Computed values

- tetragonal Ag2PSe4 (I-42m), start: r²SCAN: G₀W₀@r2SCAN G0W0 quasiparticle lifetime of electrons 2 eV above the Fermi level 8.4 fs, mean free path for inelastic scattering of 2 eV electrons at the G0W0 level 1.5 nm, G0W0 quasiparticle lifetime of holes 2 eV below the Fermi level 1.2 fs, G0W0 hole inelastic mean free path at 2 eV 0.303 nm, mean free path for inelastic scattering of 5 eV electrons at the G0W0 level 0.7 nm
- monoclinic Sc5AsSe5 (C2/m): DFT (r2SCAN) E_f -1.9 eV atom⁻¹
- orthorhombic ordered CdTe0.75Se0.25 (Pmm2): r2SCAN+rVV10 density ρ 5.74 g/cm³, signed distance to the hull of all other phases (positive above) 8 meV atom⁻¹, cohesive energy 2.49 eV atom⁻¹
- trigonal FeGa2Se4 (P-3m1): r2SCAN+rVV10 phonon mean free path at 50% cumulative lattice thermal conductivity at 300 K (BTE, r2SCAN) 19.9 nm, four-phonon contribution to the total scattering rate of heat-carrying phonons at 300 K (BTE, r2SCAN) 11.5 %
- beta-ZnP2 (P21/c): evGW0 calculated band gap Eg 1.7 eV [expt.: band gap 1.6 eV (beta, monoclinic, exciton optical spectroscopy)]
- Sn(OH)Cl (P-1): r2SCAN+rVV10 volume per atom 18 Å^3/atom
- LaGaTeO6 (P312): DFT (r2SCAN) B0 146 GPa
- beta-gallium monosulfide (P63/mmc): r2SCAN's bands fitted to HSE06's (with spin-orbit coupling) HSE06 band gap of the underlying bands, including spin–orbit coupling 2.29 eV
- orthorhombic CaInBr3 (Cmcm): DFT (r2SCAN) volume per atom 33 Å^3/atom
- LaZnPO (P4/nmm): DFT (r2SCAN) κL along the highest-κ direction at 300 K (r2SCAN, BTE) 10.06 W m-1 K-1
- tetragonal Mg2CdZnSe4 (I-4): DFT (r2SCAN) B0 53 GPa
- rhombohedral ordered Ga0.5Al0.5Sb (R3m): HSEsol clamped-ion dielectric permittivity ε(∞) 11.78, lowest optical phonon frequency ω_opt(Γ) 49 1/cm, wavenumber of the highest vibrational mode at the Brillouin zone center with TO–LO splitting 339 1/cm
- tetragonal FeCo8 (I4/mmm): DFT (r2SCAN) density ρ 8.88 g/cm³, signed distance to the hull of all other phases (positive above) 44 meV atom⁻¹, cohesive energy 4.73 eV atom⁻¹, density of states at the Fermi level 0.72 per eV per atom
- hexagonal Ba5Ga5Bi (P-6m2): DFT (r2SCAN) shear modulus 22 GPa, E-modulus 53 GPa
- monoclinic bismuth tetroxide (BiO2) (C2/c): DD-RSH-CAM with spin-orbit coupling calculated DD-RSH-CAM minimum direct gap minus fundamental gap 0.02 eV
- orthorhombic Mn5Fe3 (Cmmm): DFT (r2SCAN) largest atomic magnetic moment 3.67 μ_B, magnetisation μ0M 1.02 T, magnitude of the spin polarization at the Fermi level 84 %